WMnP in Pnma, #62 by r2SCAN => volume per atom 12.6 A^3/atom
Mn5TiN4 in P4/mmm by r2SCAN => volume per atom 10.6 A^3/atom
LiSrF$_3$ in Pnma, #62 by r2SCAN+rVV10 => volume per atom 11.4 A^3/atom
TlAuTe in Pmma, #51 by r2SCAN+rVV10 => volume per atom 30.2 A^3/atom
AuAl in P2$_1$3, #198 by r2SCAN => volume per atom 16.5 A^3/atom
Sc$_3$TaCo$_4$ in Im$\bar{3}$m, #229 by PBE => volume per atom 15.0 A^3/atom
CsKTeBr$_4$ in Pmmm, #47 by r2SCAN => volume per atom 41.0 A^3/atom
Ag$_4$Sn$_3$Se$_5$ in R$\bar{3}$m, #166 by PBE => volume per atom 25.3 A^3/atom
La$_2$NiFeO$_6$ in Pmma, #51 by r2SCAN+U => volume per atom 11.8 A^3/atom
CaAu2F12 in P-4m2 by r2SCAN+rVV10 => volume per atom 15.6 A^3/atom [experiment: volume = 14.15 Å³/atom (diffraction)]
TaNbS in P4/nmm, #129 by r2SCAN+rVV10 => volume per atom 17.0 A^3/atom
gadolinium oxyfluoride in Pnma, #62 by r2SCAN => volume per atom 12.9 A^3/atom